CoAu2F8 (cobalt gold fluoride) (P2_1/c) by PBE+U → formation energy -1.68 eV per atom
In3Al2P5 (indium aluminum phosphide) (R3m) by DFT (PBEsol) → calculated direct gap E_g,dir 1.176 eV [experimental value: In3Al2P5 (alloy, P63mc): band gap 2.23 eV (nanostructure, 300 K, photoluminescence)]
In3ScO6 (indium scandium oxide) (R3) by MACE-MPA-0+D3(BJ) (machine-learned potential) → single-crystal elastic constant C44 66.30 GPa
AlInO3 (aluminum indium oxide) (R-3c), +1% (0001) biaxial strain by DFT (PBE) → calculated band gap 1.84 eV